DFT results

Within PET-MAD-S 1.6 (machine-learned potential), the (111) surface of Au (slab thickness = 4.7 Å) is found to have a surface energy per unit area of 0.84 J m⁻². Experimentally, Au (Fm-3m) has a mean surface energy of 1.37 J/m² (measurement temperature uncertain). Within PBEsol, the (001) surface of IrCoGe2 (space group No. 4) (slab thickness = 9.6 Å) is found to have a mean NN distance of 2.400 angstrom, a vertical distance between the film's topmost and bottommost nuclei of 7.971 angstrom and a separation of the closest pair of atoms of 2.326 angstrom. The (100) surface of rutile GeO2 (slab thickness = 11.2 Å) was studied in PBE, where its mean NN distance equals 1.882 angstrom, its vertical distance between the film's topmost and bottommost nuclei equals 10.96 angstrom and its separation of the closest pair of atoms equals 1.845 angstrom. Within PBE, N(i)^× in InGaNAs (space group No. 160) ((0001) biaxial strain ε = -1% (indexed on the ordered crystal's axes), 28 atoms per cell) is found to have a DOS near EF (about ±0.4 eV) of 0.166 states/eV per atom. Within PBEsol, Br(S) in FeIn2S4 (space group No. 141) (site fraction 1/16) is found to have a DOS near EF (about ±0.4 eV) of 0.415 states/eV per atom, a spin polarization around the Fermi energy of -97.71 %, a net spin magnetisation per cell of 15 μ_B and a largest atomic spin magnetic moment of 3.000 μ_B. The (110) surface of β-tin Si (slab thickness = 21.9 Å) was studied in rSCAN, where its work function φ equals 4.89 eV. Experiment gives Si (Fd-3m) a work function of 4.7 eV (single crystal, (110) face, clean reconstructed surface). An isolated sheet of ordered PtS0.25Se1.75 (space group No. 6) (number of layers: 1) was studied in rev-vdW-DF2 (remark: doubtful), where its electron affinity (EA) equals 4.68 eV. Within PBEsol, Vac(Sn)^× in SnSi2Ge3 (space group No. 119) (supercell size: 30 atoms, reference: pure elements) is found to have a formation enthalpy of 1.51 eV. N(i)^× in WC-type NbN (space group No. 187) (biaxially strained by -0.5% in the (0001) plane, cell of 36 atoms) was studied in PBE, where its DOS near EF (about ±0.4 eV) equals 0.158 states/eV per atom. Mn2V2O7 (space group C2/m) was studied in r2SCAN, where its bulk modulus B equals 111 GPa. SnSSe (space group No. 156) was studied in LDA (VWN), where its calculated band gap Eg equals 0.57 eV. As measured, SnSSe (alloy, P-3m1) has a band gap of 1.59 eV (nanostructure, diffuse reflectance). Within LDA, CuGaI2Br2 (space group C2/m) is found to have a DOS near EF (about ±0.4 eV) of 0.360 states/eV per atom. The (010) surface of Co3NiSi2 (space group No. 11) (slab thickness = 7.3 Å) was studied in LDA, where its DOS near EF (about ±0.2 eV) equals 1.261 states/eV per atom. Within PBE, the (010) surface of ordered CdS0.6Se0.4 (space group No. 8) (slab thickness = 8.5 Å) is found to have a calculated lowest direct bandgap of 1.538 eV. An isolated sheet of ordered PtSe1.75Te0.25 (space group No. 8) (number of layers: 1) was studied in PBE+D3(BJ) (remark: doubtful), where its E_vac − E_VBM equals 4.91 eV. GeSi5N8 (space group Pm) was studied in r2SCAN, where its a-axis length equals 7.659 angstrom, its unit-cell edge length b equals 2.934 angstrom, its length of lattice vector c equals 7.684 angstrom and its angle between the a and c axes of the conventional cell equals 119.8 deg.